DFT results

When Ba2GaTe5Y (Cmc21) is measured, a = 4.441, b = 20.035, c = 14.053 Å (153 K, diffraction, on the paper's own axes).
Q: What does rVV10 give for Ba₂GaTe₅Y (Cmc2₁, orthorhombic)?
A: The lattice parameter along the a axis is 4.530 Å, the cell length b is 20.378 Å and the c is 14.226 Å.

As measured, Mn2O3 (Pbca) has a = 9.412, b = 9.418, c = 9.423 Å (diffraction, on the paper's own axes).
Task: estimate the PBE+D3 result for Mn₂O₃ (Pbca, orthorhombic) (remark: D3 may have made this false).
Answer: lattice parameter along the a axis 9.412 Å, cell length b 9.446 Å and c 9.381 Å